First-principles data

MgPt3 [Pm-3m]; r²SCAN+rVV10; formation energy per atom -0.60 eV/atom; vs expt.: formation enthalpy -178 kJ/mol (at 298 K, by solution calorimetry)
CoTi7O16 [P21/m]; DFT-r2SCAN; atomic volume 11.2 Å³/atom
SmCa₄AsS₄ [I4/m, No. 87]; r²SCAN+rVV10; atomic volume 23.7 Å³/atom
In₄Zn₃CdGe₄N₁₂ [P1, No. 1]; DFT-r2SCAN; density ρ 6.54 g/cm^3; cohesive energy 3.84 eV/atom
In₁₄HgSe₁₄ [R3, No. 146]; r²SCAN+rVV10; elongation of the Wulff shape 1
Zr₃O₅Cl₂ [C2/m, No. 12]; DFT-r2SCAN; shear elastic modulus 27 GPa; modulus of elasticity 67 GPa
GeSiP₂ [R3m, No. 160]; DFT-r2SCAN; static dielectric constant for point-charge screening 8.8
CsNO₃ [R3m, No. 160]; r²SCAN+rVV10; atomic volume 17.8 Å³/atom; vs expt.: CsNO3 (P31): volume 17.70 Å³/atom (diffraction)
VTa₃P₄ [Pmm2, No. 25], (205)-oriented surface; DFT-r2SCAN (remark: perhaps lowered by a distortion); surface energy 2.44 J m-2
WBe₂SrN₄ [P31c, No. 159]; DFT-r2SCAN; density ρ 5.40 g/cm^3; cohesive energy 5.61 eV/atom
Fe₅SiB₂ [I4/mcm, No. 140]; DFT-r2SCAN; density ρ 6.92 g/cm^3; energy above the convex hull of competing phases -3 meV per atom; cohesive energy 5.31 eV/atom; total density of states (TDOS) at EF 0.52 per eV per atom
wurtz-stannite CdAg₂GeS₄, (010)-oriented surface; r²SCAN+rVV10; IP 5.72 eV
Ti10Sn2C9 [R-3m]; DFT-r2SCAN; area-weighted mean surface energy from the Wulff construction 1.27 J m-2; Wulff area ratio A_{hkl}/A_total for the dominant form 66 %; flatness of the crystal's equilibrium form 3.79; elongation of the Wulff shape 1; E_f of a 5 nm nanoparticle -0.708 eV/atom
Sc23MoSe24S24 [P1], (011) surface; DFT-r2SCAN; surface energy 0.23 J m-2
Al₄ZnMgAs₄Te₂ [Pmn2₁, No. 31]; DFT-r2SCAN; magnetic moment per atom 0.00 μ_B/atom
YNaS₂ [R3̄m, No. 166]; DFT-HSE06; calculated bandgap energy 3.23 eV; vs expt.: YNaS2 (R-3m): band gap 4.01 eV (doped, band edge in photoluminescence excitation)